NH4F (P63mc): calculated and measured properties

Formation energy
- calculated, r2SCAN+rVV10: -0.951 eV/atom
- calculated, HSE06 hybrid DFT: -0.952 eV/atom
- calculated, rev-vdW-DF2: -0.906 eV/atom
- calculated, DFT (PBE): -0.923 eV/atom
- calculated, optB86b-vdW: -0.909 eV/atom
- calculated, r2SCAN+D3: -0.95 eV/atom
- experiment: -463.96 kJ/mol, or -0.80144 eV/atom (formation enthalpy, solid, 298 K)
- experiment: -464 kJ/mol, or -0.8015 eV/atom (formation enthalpy, solid, 298 K)
- experiment: -463.9 kJ/mol, or -0.8013 eV/atom (formation enthalpy, solid, 298 K)
- experiment: -111.6 kcal/mol, or -0.8066 eV/atom (formation enthalpy, solid, 298 K)

Volume
- calculated, DFT-LDA: 9.399 Å³/atom
- calculated, PET-OMat-S (machine-learned potential): 10.24 Å³/atom
- calculated, DFT (PBE): 10.29 Å³/atom
- calculated, r2SCAN+D4: 10.06 Å³/atom
- calculated, vdW-DF-cx: 10.04 Å³/atom
- calculated, r2SCAN meta-GGA: 10.02 Å³/atom
- calculated, r2SCAN+D3(BJ): 10.04 Å³/atom
- calculated, revPBE+D3(BJ): 10.21 Å³/atom
- calculated, HSE06 hybrid DFT: 10.09 Å³/atom
- calculated, PET-OMat-S+D3(BJ) (machine-learned potential): 10.04 Å³/atom
- calculated, MS1: 10.16 Å³/atom
- calculated, r2SCAN+rVV10: 10.04 Å³/atom
- calculated, optB86b-vdW: 10.25 Å³/atom
- calculated, DFT (PBEsol): 9.9 Å³/atom
- experiment: 10.17 Å³/atom (diffraction)

Density
- calculated, rev-vdW-DF2: 0.99 g/cm³
- calculated, DFT (PBE): 0.99 g/cm³
- calculated, optB86b-vdW: 1 g/cm³
- calculated, r2SCAN+rVV10: 1.02 g/cm³
- calculated, r2SCAN+D3: 1.02 g/cm³
- calculated, HSE06 hybrid DFT: 1.01 g/cm³
- calculated, r2SCAN meta-GGA: 1.011 g/cm³
- calculated, DFT (PBEsol): 1.027 g/cm³
- calculated, DFT-LDA: 1.071 g/cm³
- experiment: 1.01 g/cm³ (solid)
- experiment: 1.015 g/cm³ (hexagonal)
- experiment: 1.009 g/cm³ (solid, 298 K, hexagonal)
- experiment: 1.0092 g/cm³ (wurtzite (B4))